DFT results

With DFT (PBEsol), we obtain for ordered In0.5GaAl0.5Se3 [R3, No. 146] (under uniaxial strain of -3% in the [0001] direction, other dimensions fixed) an energy relative to the unstrained cell of 7.752 meV/atom and a uniaxial stress, positive in tension of -3.693 GPa. Calculations on MgZn5Te6 [R3, No. 146] with DFT (PBEsol) yield an energy of formation of -0.5 eV/atom. With PET-MAD-S 1.6 (machine-learned potential), we obtain for AuHgSn8 [C222] (+1.6% uniaxial strain along [100], other dimensions held) an energy relative to the unstrained cell of 1.468 meV/atom and a uniaxial stress, positive in tension of 1.089 GPa. Calculations on TiSi5C6 [P3m1, No. 156] with SevenNet-0 (machine-learned potential) yield a volume of 11 Å³/atom. Calculations on KAlNb2O6 [P4/mmm] with r2SCAN meta-GGA yield an energy of formation of -2.3 eV/atom. Calculations on ScCu2GaO4 [P-3m1, No. 164] (-1.5% isotropic strain within the (0001) plane) with DFT (PBEsol) yield a volume of 12 Å³/atom. Calculations on RuTiSn [P63/mmc, No. 194] with PET-OMat-S (machine-learned potential) yield an energy of formation of -0.3 eV/atom. Calculations on InAl2B2N5 [R3m, No. 160] with PET-OMat-S (machine-learned potential) (remark: without LO-TO splitting) yield a top optical phonon of 1146 cm-1. Calculations on SnPd4Te5Se5 [P3m1, No. 156] with LAK yield a density of states within about 0.4 eV of the Fermi level of 0.433 states/eV per atom. Calculations on orthorhombic Ca2Ge (-1% isotropic strain within the (001) plane) with r2SCAN meta-GGA yield a longest distance from Ge to its first shell of neighbours of 3.554 Å and a strain normal to the (001) plane of 0.698 %. With DFT (PBE), we obtain for a 2D sheet of ordered Zr0.5Ti0.5SSe (uniaxial strain ε_xx = +2%, x ∥ shortest lattice vector) (remark: doubtful) a density of states within about 0.2 eV of the Fermi level of 0.093 states/eV per atom. Calculations on ordered PdTeSe0.5S0.5 [P3m1, No. 156] (P3m1 ordered phase, 12% dissimilar pairs) with PBE+D3(BJ) yield a density of states within about 0.4 eV of the Fermi level of 0.456 states/eV per atom and an energy relative to the P3m1 order with 50% unlike pairs of 22.11 meV/atom. With DFT (PBE), we obtain for D022 TaPd3 a density of states within about 0.2 eV of the Fermi level of 0.354 states/eV per atom and a mean Fermi velocity of 5.358 10⁵ m/s. Calculations on cubic CsPbBr3 [Pm-3m, No. 221] (+1.5% isotropic strain within the (111) plane) with DFT (PBEsol) yield a lattice constant a of 5.886 Å, a density of 4.726 g/cm³, a mean distance to the nearest neighbour of 3.177 Å, a shortest distance from Br to its first shell of neighbours of 2.943 Å, a longest distance from Br to its first shell of neighbours of 2.943 Å and a strain normal to the (111) plane of -2.031 %. Experiment gives unstrained CsPbBr3 (cubic perovskite, Pm-3m) a = 5.874 Å. Experiment gives unstrained CsPbBr3 (orthorhombic, Pnma) a density of 4.86 g/cm³. Calculations on Si4GeCSn2 [Cm, No. 8] (+0.75% isotropic strain within the (001) plane) with r2SCAN meta-GGA yield a lattice constant a of 14.58 Å, a lattice constant b of 3.897 Å, a lattice constant c of 6.705 Å, a density of 4.286 g/cm³, a mean distance to the nearest neighbour of 2.213 Å and a shortest distance from C to its first shell of neighbours of 1.936 Å. Calculations on MgGeO3 [R32, No. 155] (P = 4 GPa) with SevenNet-0+D3(BJ) (machine-learned potential) yield a volume of 10 Å³/atom. As measured, MgGeO3 (C2/c) at ambient pressure has a volume of 10.88 Å³/atom (293 K, diffraction). Calculations on IrSe2 [P-3m1, No. 164] (-1.2% isotropic strain within the (0001) plane) with rev-vdW-DF2 yield a density of states at the Fermi level of 0.660 states/eV per atom, a mean Fermi velocity of 4.222 10⁵ m/s, an energy relative to the unstrained cell of 3.804 meV/atom and a mean in-plane stress, positive in tension of -2.489 GPa. Calculations on 2H-SiC [P63mc] (started as wurtzite) with DFT (PBEsol) (remark: doubtful: it includes the strain energy of another functional's geometry) yield an energy relative to the Cm structure of -604.2 meV/atom. Calculations on CaTiCd4Sb4 [P2/m, No. 10] (ε_[010] = +2.4%, uniaxial) with DFT (PBE) yield a density of states within about 0.2 eV of the Fermi level of 0.406 states/eV per atom, a spin polarisation near the Fermi level of 69.25 % and a largest spin moment on one atom of 1.782 μB. With PET-OMat-S (machine-learned potential), we obtain for BeCdHgSe3 [P3m1, No. 156] an elastic constant C44 of 15.19 GPa, a Poisson's ratio (Hill average) of 0.350, a longitudinal speed of sound in a polycrystal of 3.425 km/s, a transverse speed of sound in a polycrystal of 1.645 km/s and an elastic Debye temperature of 186.5 K. With HSE06@PBE, we obtain for defect chalcopyrite CdGa2S4 (ε_[100] = +3%, uniaxial) a calculated smallest direct gap of 3.086 eV. In the lab, unstrained CdGa2S4 (thiogallate, I-4) shows a smallest direct gap of 3.25 eV (300 K, forbidden transition, optical). With r²SCAN+rVV10, we obtain for Ca3H2I4 [I4/mmm, No. 139] (P = 3 GPa) a volume of 33 Å³/atom. With WC, we obtain for Ba2PbHfO6 [P4/mmm] (remark: doubtful) a hole mass (harmonic mean over directions) of 1.171 m_e. With DFT (PBEsol), we obtain for stannite Cu2CdGeSe4 [I-42m, No. 121] (-2.4% isotropic strain within the (001) plane) an energy relative to the unstrained cell of 6.029 meV/atom. Calculations on a 2D sheet of ordered In0.75Ga0.25S (in-plane ε_xx = ε_yy = +0.5%) with DFT (PBEsol) yield a calculated band gap of 1.8 eV. With MACE-MPA-0 (machine-learned potential), we obtain for Ba2TiSnO6 [Pmm2, No. 25] (-1.2% isotropic strain within the (100) plane) a volume of 14 Å³/atom. Calculations on rhombohedral BiFeO3 (ε_[0001] = +1.6%, uniaxial) with PW91 (remark: not the ground state) yield a net moment of 0.8 μB/atom. In the lab, BiFeO3 (perovskite) shows a saturation moment per atom of 0.01 μB (in a saturating field, 5 K, weak ferromagnetism of canted antiferromagnet, epitaxial film, SQUID magnetometry). With PET-OMat-S (machine-learned potential), we obtain for NbMo [Pm-3m, No. 221] a volume of 17 Å³/atom. With r²SCAN+rVV10, we obtain for rock-salt YSe (-2% isotropic strain within the (001) plane) a density of states within about 0.2 eV of the Fermi level of 0.460 states/eV per atom, a mean Fermi velocity of 8.888 10⁵ m/s, an energy relative to the unstrained cell of 14.63 meV/atom and a mean in-plane stress, positive in tension of -5.262 GPa. Calculations on Sn3S4Se2 [P-3m1] with DFT-LDA yield a mean electron mass of 0.32 m_e. With DFT-LDA, we obtain for Co3PdSi4 [R3, No. 146] a density of states within about 0.2 eV of the Fermi level of 0.419 states/eV per atom. Calculations on PbSnO2 [R3m, No. 160] (+1.5% isotropic strain within the (0001) plane) with DFT (PBE) yield a strain normal to the (0001) plane of -1.689 %.